Simulation summary

Crystal; Space group; Method; Remark; Heat of formation [eV per atom]; observed
Ca2 Hf1 N4 V1; P2/m; BEEF-vdW; -; -1.21; -
Se1 Si1 Y2; P4/mmm; r2SCAN; -; -1.53; -
Ga1 In3 N6 Sc2; P3m1; r2SCAN; -; -0.69; -
ordered In2Sb0.5P0.5Bi; I-4; r²SCAN+SOC; doubtful: it includes the strain energy of another functional's geometry; -0.16; -
Mo1 Ni3; P6_3/mmc; BEEF-vdW; -; -0.02; -
Cd3S2Te; Imm2; r2SCAN; -; -0.72; -
S2 Sr1; I4/mcm; LDA; -; -1.60; -
La1 Ni1 P1; I4_1md; MACE-MPA-0 (machine-learned potential); -; -1.19; -
B2 TiRu; -; MS0; -; -0.89; formation enthalpy = -154 kJ/mol (by calorimetry)
Al7 As6 P1; R3m; r2SCAN; -; -0.65; -
Cs4 Cu1 K1 O2 Te1; P4/mmm; PBEsol; -; -1.06; -
ordered ZnAl1.5In0.5O4; R-3m; r²SCAN+D3(BJ)-ATM; -; -2.59; -
FeGaPb; F-43m; HSE06; not the ground state; 0.34; -
Ca2 O1 Sn1 Sr1; P4/mmm; HSE06; -; -1.61; -
Pt2 Rh1 Sn2; P-3m1; vdW-DF3-opt1; -; -0.31; -
C3 Ta2 Zr1; Immm; WC; -; -0.85; -
Mg1 N1 O1 Y1; Pmc2_1; HSE06; -; -2.15; -
Ta3 W2; R-3m; PET-OMAD-S (machine-learned potential); -; -0.09; -
C1 N2 Ti4; I4/mmm; SG4; -; -1.40; -
Ag1 Ga1 Mg1 Se3; Cm; TM; doubtful: it includes the strain energy of another functional's geometry; -0.63; -
C1 Ge3 Hf1 Si3; Pmm2; PBEsol; -; 0.11; -
Hg6S5Se; Pmm2; r²SCAN+D4; doubtful: it includes the strain energy of another functional's geometry; -0.23; -
Ni3Sn2Pb; R32; r2SCAN; -; -0.11; -
AlSiS3; P-31m; r²SCAN+D3(BJ); -; -0.99; -
C2 Cr1 Ti1; R3m; LDA; -; -0.46; -
Ag1 O5 S1 Sc1; C2/c; r²SCAN+D3(BJ)-ATM; doubtful: it includes the strain energy of another functional's geometry; -2.00; -
Zr4C2SbS; P-6m2; SevenNet-0 (machine-learned potential); -; -1.09; -
Mg1 Sr1 Zn2; R-3m; BLYP; -; -0.28; -
ScTaP2; R-3m; TM; -; -1.08; -
Al1 Pd2 Sr1 Ti1; I-4m2; MS1; -; -0.58; -
Pd8 Zr1; I4/mmm; PBEsol; -; -0.43; -
Bi1 Cu3 S4; I-42m; r2SCAN; -; -0.31; -